crystal & symmetry & system & theory & result & expt. \\
\hline
NaCaP & F-43m, #216 & start: r²SCAN & GW (G₀W₀@r²SCAN) & theoretical band gap 3.10 eV & - \\
CuSiO$_2$F$_2$ & Imma, #74 & - & HSE & theoretical band gap 4.54 eV & - \\
CuMnF$_6$ & I4/mmm, #139 & - & HSE & theoretical least direct gap 3.35 eV & - \\
CsSr$_2$TcO$_6$ & R3, #146 & - & r²SCAN & density 5.29 g/cm³; energy above competing phases 76 meV/atom; cohesive energy 4.99 eV/atom & - \\
Tl$_2$Ba$_2$CaNi$_2$O$_8$ & I4/mmm, #139 & - & r²SCAN & volume 14.5 Å³/atom & - \\
sodium trifluorostannate & R3m, #160 & - & r²SCAN & energy of formation -2.64 eV/atom & - \\
TiTa$_2$S$_6$ & P-31m, #162 & - & GGA-PBE & density 4.94 g/cm³; energy above competing phases 4 meV/atom; cohesive energy 5.58 eV/atom; states at Fermi level 0.42 per eV per atom & - \\
Au$_4$Al & P2$_1$3, #198 & - & GGA-PBE & volume 17.4 Å³/atom & volume 16.59 Å³/atom (diffraction) \\
TlAg$_2$EuTe$_4$ & P4mm, #99 & - & r²SCAN+rVV10 & shear modulus 18 GPa; Young's modulus 46 GPa & - \\
BaWSiN$_4$ & I-4, #82 & - & GGA-PBE & volume 18.1 Å³/atom & - \\
ZrBeSi & Pnma, #62 & - & r²SCAN & energy of formation -0.68 eV/atom & - \\
Cs2TiBr6 & Fm-3m & - & GGA-PBE & volume 37.8 Å³/atom & - \\
NaVF3 & R3c & start: HSE06 & spin-polarised G₀W₀@HSE06 (with PBE+U's spin-orbit coupling added) & band gap by G0W0 from HSE06 with spin-orbit coupling 5.79 eV; splitting of the conduction edge between the spins by G0W0 from HSE06 with spin-orbit coupling 0.00 eV; margin from the conduction edge up to the lowest empty d level by G0W0 from HSE06 with spin-orbit coupling 2.43 eV & - \\
double perovskite La$_2$CoIrO$_6$ & - & - & r²SCAN+U & spin polarisation of a current along its best direction 0.0 %; largest altermagnetic splitting 0.00 eV; mean altermagnetic splitting 0.000 eV; lead of the best altermagnetic order over the best other -10.5 meV per magnetic atom & - \\
CaRh$_2$P$_2$ & I4/mmm, #139 & - & r²SCAN & density 6.57 g/cm³; energy above competing phases 32 meV/atom; cohesive energy 5.01 eV/atom; states at Fermi level 0.631 per eV per atom & - \\
GdClF & R3m, #160 & - & r²SCAN+rVV10 & net moment 0.00 μB/atom & - \\